* ordered GaP0.5As0.5 (Pmc21), (110) face, 6.9 Å slab: PBE ionization energy 5.1 eV
* ordered Mg0.5Zn0.5Br2 (P2/m), isolated sheet, 1-layer: PBE+D3(BJ) ionization energy 7.1 eV
* ZrTiO4 (I-4m2), (100) surface, 3.9 Å film: PBE ionization energy 7.2 eV
* ZrSn3S8 (C2/m), sheet, 1 layer: PBE0@PBE ionization energy 7.6 eV
* Ta2O5 (ditantalum pentoxide) (Cmmm), (010) face, 13.1 Å slab: WC ionization energy 5.7 eV
* ordered Sn0.25Ge0.75Se0.5Te0.5 (Cm), (010) face, 6.2 Å slab: PBEsol ionization energy 4.7 eV
* CrCl3, sheet: WC ionization energy 6.6 eV
* SnBiSbTe4 (R3m), isolated sheet, 1-layer: r2SCAN+rVV10 (remark: doubtful) ionization energy 5.2 eV
* zincblende zinc monoxide, (110) face, 8.0 Å slab: r2SCAN ionization energy 6.1 eV; vs experimental value: ZnO (P63mc): ionisation energy = 7.3 eV (n-type, photoelectric emission)
* GaAlP2 (P3m1), (11-20) surface, 7.6 Å film: LDA ionization energy 5.9 eV
* LaSbTe (P4/nmm), (100) face, 4.4 Å slab: PBE ionization energy 4.9 eV
* ordered MoS1.5Se0.5 (Pm), isolated sheet, 1-layer: LDA (remark: doubtful) ionization energy 6.2 eV
* alpha-molybdic anhydride, isolated sheet, 2 layers thick: LDA ionization energy 8.7 eV; vs experimental value: MoO3 (Pnma): ionisation energy = 9.5 eV
* BiSbSe3, sheet: r2SCAN (remark: doubtful) ionization energy 5.8 eV
* beta-zirconium chloronitride, isolated sheet, 1-layer: LDA ionization energy 6.9 eV
* Ga2AlP2As (Cm), (010) face, 3.9 Å slab: PBE0@PBE ionization energy 6.4 eV
* chalcopyrite cadmium tin diarsenide, (110) face, 6.5 Å slab: PBEsol ionization energy 5.0 eV
* MgSiO3 (C2/m), (001) surface, 11.1 Å film: PBE+D3(BJ) ionization energy 6.1 eV
* zincblende indium monoantimonide (F-43m), (110) face, 7.0 Å slab: r2SCAN ionization energy 4.8 eV; vs experimental value: ionisation energy = 4.77 eV (single crystal, (110) face, 300 K, p-type, 5e14 cm-3, photoelectric emission)
* BiSb3S3Te3 (Cm), sheet, 2 layers: HSE06@PBE (remark: doubtful: the step to a band edge, which was taken from another method's bands, may not hold here) ionization energy 4.4 eV
* beta-trisilicon tetranitride, (0001) face, 7.3 Å slab: SCAN ionization energy 6.0 eV
* zincblende Sn0.5Ge0.5, (110) face, 11.0 Å layer with hydrogen surface passivation: PBEsol ionization energy 4.5 eV
* orthorhombic CsAgCl2, (001) face, 8.7 Å slab: PBE+D4 ionization energy 5.5 eV
* zinc-blende ZnSe (F-43m), (110) surface, 12.0 Å film: BLYP+D3(BJ) ionization energy 5.5 eV; vs experimental value: ionisation energy = 6.82 eV ((110) face)
* GeSi3 (R3m), (11-20) surface, 7.8 Å film, hydrogen-capped: rev-vdW-DF2 ionization energy 4.8 eV
* Li6TeO6 (R-3), (10-11) surface, 5.0 Å film: PBEsol ionization energy 4.7 eV
* ordered In0.6Ga0.4As (I-4m2), (100) face, 4.3 Å slab: LAK ionization energy 5.3 eV
* strontium lead hafnium oxide (SrPbHf2O6) (I-42m), (100) face, 11.4 Å slab: PBEsol ionization energy 5.7 eV
* hexagonal cadmium(II) telluride, (10-10) face, 12.1 Å slab: PBEsol ionization energy 5.3 eV; vs experimental value: CdTe (F-43m): ionisation energy = 5.8 eV
* ordered Ga0.2Al0.8P (R3m), (11-20) face, 3.9 Å slab: SCAN ionization energy 6.2 eV
* ordered Ga1.5Al0.5NP (Cm), (010) face, 7.0 Å slab: r2SCAN+D3(BJ) ionization energy 5.6 eV
* ordered Mg0.5Cd0.5S (P3m1), (11-20) face, 8.1 Å slab: HSE06@PBE ionization energy 7.0 eV